Computed values

With GFN1-xTB (tight binding), we obtain for zinc-blende copper(I) chloride (uniaxial [001] strain of +1%) (remark: without LO-TO splitting) an ω_max(Γ) of 220 cm-1. Experimentally, unstrained CuCl (F-43m) has a highest zone-centre phonon of 166 cm⁻¹ (4.2 K, inelastic neutron scattering).
With SevenNet-0 (machine-learned potential), we obtain for potassium bismuthate in R-3c (remark: without LO-TO splitting) an ω_max(Γ) of 553 cm-1.
Calculations on MgCdS2 in P3m1 (pressurized to 8 GPa) with LDA (remark: without LO-TO splitting) yield an ω_max(Γ) of 408 cm-1.
Calculations on L12 PdCu3 (+2% biaxial strain parallel to (001)) with MEAM (force field) (remark: without LO-TO splitting) yield an ω_max(Γ) of 211 cm-1.
With PBE, we obtain for a freestanding sheet of iron selenide (remark: doubtful; without LO-TO splitting) an ω_max(Γ) of 326 cm-1.
Calculations on a freestanding sheet of Al2BN3 (biaxial in-plane strain ε = +1%) with PET-MAD-S 1.6 (machine-learned potential) (remark: without LO-TO splitting) yield an ω_max(Γ) of 1119 cm-1.
Calculations on CdZnSi2O6 in R3 with MACE-MPA-0 (machine-learned potential) (remark: without LO-TO splitting) yield an ω_max(Γ) of 749 cm-1.
Calculations on Al2NP in R3m with r2SCAN+D3(BJ)-ATM (remark: without LO-TO splitting) yield an ω_max(Γ) of 664 cm-1.
With PET-OMat-S (machine-learned potential), we obtain for YSc2GaN4 in I4/mmm (remark: without LO-TO splitting) an ω_max(Γ) of 508 cm-1.
With PBE, we obtain for cubic PbMoO3 (remark: without LO-TO splitting) an ω_max(Γ) of 544 cm-1.
Calculations on LiKTa2O6 in R3 with SevenNet-0+D3(BJ) (machine-learned potential) (remark: without LO-TO splitting) yield an ω_max(Γ) of 932 cm-1.
Calculations on cubic YSn3 (uniaxial [111] strain of -1.2%) with r2SCAN (remark: without LO-TO splitting) yield an ω_max(Γ) of 152 cm-1.
With PBEsol, we obtain for rock-salt sodium chloride (remark: without LO-TO splitting) an ω_max(Γ) of 168 cm-1. When NaCl (Fm-3m) is measured, the highest zone-centre phonon is 164 cm⁻¹ (film, far-infrared transmission).
With r2SCAN, we obtain for GaScN2 in P3m1 (at the lattice parameters of GaAlN2) (remark: without LO-TO splitting) an ω_max(Γ) of 781 cm-1.
With rigid-ion Morse (force field), we obtain for magnesium metasilicate in C2/m (+3% biaxial strain parallel to (100), zero out-of-plane strain) (remark: without LO-TO splitting) an ω_max(Γ) of 870 cm-1. In experiments on unstrained MgSiO3 (R-3), the highest zone-centre phonon is 802 cm⁻¹ (powder, 293 K, Raman spectroscopy).
With EAM (force field), we obtain for TiTa in Cmmm (+3% biaxial strain in the (001) plane) (remark: without LO-TO splitting) an ω_max(Γ) of 244 cm-1.
With revPBE, we obtain for 2H-SiGe (uniaxial [11-20] strain of +2.4%) (remark: without LO-TO splitting) an ω_max(Γ) of 392 cm-1. As measured, Si0.5Ge0.5 (diamond-type random alloy, Fd-3m) has a highest zone-centre phonon of 490 cm⁻¹ (film, 300 K, Raman scattering).
Calculations on tetragonal strontium titanate in I4/mcm with PBE (remark: without LO-TO splitting) yield an ω_max(Γ) of 790 cm-1. In experiments on SrTiO3 (cubic perovskite, Pm-3m), the highest zone-centre phonon is 544 cm⁻¹ (single crystal, 300 K, infrared ellipsometry).
Calculations on HfZrS2Se2 in Pm (uniaxial [010] strain of +0.8%) with PBE+D3(BJ) (remark: without LO-TO splitting) yield an ω_max(Γ) of 304 cm-1.
With PET-OMat-S (machine-learned potential), we obtain for CoNiSi in F-43m (at the lattice parameters of PtNiSi) (remark: without LO-TO splitting) an ω_max(Γ) of 250 cm-1.
Calculations on Cu2AlGaO4 in P-3m1 with SevenNet-0+D3(BJ) (machine-learned potential) (remark: without LO-TO splitting) yield an ω_max(Γ) of 772 cm-1.
With PET-OMat-S (machine-learned potential), we obtain for Sn5Zn3S7Se in P3m1 (remark: without LO-TO splitting) an ω_max(Γ) of 327 cm-1.
With MACE-MPA-0 (machine-learned potential), we obtain for H2TiTeO6 in R-3 (remark: without LO-TO splitting) an ω_max(Γ) of 1255 cm-1.
Calculations on w-indium nitride (+3% biaxial strain parallel to (0001)) with GFN1-xTB (tight binding) (remark: without LO-TO splitting) yield an ω_max(Γ) of 413 cm-1. In experiments on InN (F-43m), the highest zone-centre phonon is 457 cm⁻¹ (film, Raman scattering).
Calculations on SnZr5N8 in F-43m with PET-OMat-S (machine-learned potential) (remark: without LO-TO splitting) yield an ω_max(Γ) of 737 cm-1.
With PET-OMat-S (machine-learned potential), we obtain for OsTcO6 in P4/mmm (remark: without LO-TO splitting) an ω_max(Γ) of 810 cm-1.
Calculations on gamma-molybdenum monocarbide with r2SCAN (remark: without LO-TO splitting) yield an ω_max(Γ) of 607 cm-1.
With PBE, we obtain for WZ gallium arsenide (-1.5% biaxial strain parallel to (0001)) (remark: without LO-TO splitting) an ω_max(Γ) of 263 cm-1. Experimentally, GaAs (P63mc) has a highest zone-centre phonon of 267 cm⁻¹ (nanostructure, Raman scattering at room temperature).
Calculations on Cd4S3Se in Pm with r2SCAN (remark: without LO-TO splitting) yield an ω_max(Γ) of 291 cm-1.
Calculations on Pb2Zn2S3Se in P3m1 with PBEsol (remark: without LO-TO splitting) yield an ω_max(Γ) of 307 cm-1.
With PBE, we obtain for Ti3Si3N8 in P-6 (remark: without LO-TO splitting) an ω_max(Γ) of 930 cm-1.
Calculations on CuPt-ordered InGaP2 in R3m (at 1 GPa) with GFN1-xTB (tight binding) (remark: without LO-TO splitting) yield an ω_max(Γ) of 351 cm-1. Experimentally, InGaP2 (alloy, F-43m) at ambient pressure has a highest zone-centre phonon of 372 cm⁻¹ (infrared transmission).